PBE run on Fe4Al13Si4 [F-43m] finished: atomic volume = 14.8 Å³ per atom
LDA run on CdMg [P-6m2] finished: atomic volume = 20.6 Å³ per atom; vs experiment: CdMg (Pmma): volume 21.31 Å³/atom (diffraction)